Simulation summary

| Compound | Symmetry | Case | Method | Remark | Result | experiment |
|---|---|---|---|---|---|---|
| Ba3Ca3Se5S | Cm | - | HSE06 | - | hole conductivity effective mass (directional harmonic mean) 0.492 m0; energy relative to the composition-weighted average of BaCaS2 and BaCaSe2 in their R-3m forms 3.870 meV/atom | - |
| Hf1 N1 | P63/mmc | - | r2SCAN | - | ΔEf -1.86 eV/atom | Hf1 N1 (Fm-3m): formation enthalpy = -374 kJ/mol (298 K) |
| Cd1 Mg1 Se3 Zn1 | Imm2 | - | r2SCAN | - | ΔEf -1.01 eV/atom | - |
| ZnS | P3m1 | +2.4% biaxial strain in the (0001) plane, other dimensions held | r2SCAN | - | average nearest-neighbor distance 2.359 Å; shortest bond length from S to its first coordination sphere 2.357 Å; first-shell S bond distance (max.) 2.377 Å | - |
| Fe1 Mn4 | I4/m | external pressure of 12 GPa | MS-B86bl | - | magnetic moment per atom 0.00 Bohr magnetons per atom | - |
| O2 Pb1 Ti1 Zr1 | Cmcm | - | LDA | doubtful | volume per atom 14.7 Å³/atom | - |
| La2Ni2Al | Immm | - | SevenNet-l3i5 (machine-learned potential) | - | volume per atom 21.1 Å³/atom | - |
| tetragonal zircon BiVO4 | I41/amd | +0.8% uniaxial strain along [100] | HSE06 | - | theoretical bandgap 3.91 eV | - |